Simulation summary

rVV10 run on As2CdPb2 (space group #166) finished: volume = 28.2 A^3/atom
HSE06 hybrid DFT run on CsGaSe2 (space group #15) finished: calculated bandgap energy = 3.53 eV
HSE06 hybrid DFT run on Br6LiRb2Rh (space group #164), ε_[11-20] = +3%, uniaxial finished: calculated bandgap energy = 2.80 eV
r2SCAN+SOC run on Pt5Ta (space group #65), under an applied pressure of 2 GPa finished: volume = 15.4 A^3/atom
r2SCAN meta-GGA run on MoNb2Ti (space group #216), lattice fixed to that of Nb2WMo finished: nearest-neighbor distance averaged over all atoms = 2.790 Å, Ti-site bond length averaged over the 8 nearest neighbours = 2.790 Å
PET-OMat-S (machine-learned potential) run on AlAsGaN (space group #156) finished: volume = 17.0 A^3/atom
GFN1-xTB (tight binding) run on wurtzite BeTe (space group P63mc), -0.75% biaxial strain in the (11-20) plane finished: strain-induced change in total energy = 1.496 meV per atom, average in-plane normal stress (+ tensile, − compressive) = -1.521 GPa
r2SCAN meta-GGA run on B6MnTi2 (space group #166) finished: DOS near EF (about ±0.2 eV) = 0.353 states/eV per atom, spin polarisation in the vicinity of the Fermi level = 68.62 %, highest spin moment of any atom = 3.019 μ_B
BEEF-vdW run on STe2Ti (space group #11) finished: enthalpy of formation = -0.64 eV/atom
DFT-LDA run on Al4SbAs3 (space group Pm-3m) finished: enthalpy of formation = -0.15 eV/atom
DFT (PBEsol) run on ordered In0.5Ga0.5P (space group #65), under an applied pressure of 3 GPa (remark: without LO-TO splitting) finished: highest phonon wavenumber at q = 0 (without LO–TO splitting) = 395 1/cm [measured: In0.5Ga0.5P (alloy, F-43m) at ambient pressure: highest zone-centre phonon 372 cm⁻¹ (infrared transmission)]
DFT (PBEsol) run on In2N4ScY (space group #123), (001) plane strained biaxially by +2.4% (remark: doubtful) finished: lowest Γ-point phonon frequency excluding acoustic modes (imaginary reported as negative) = -168.1 1/cm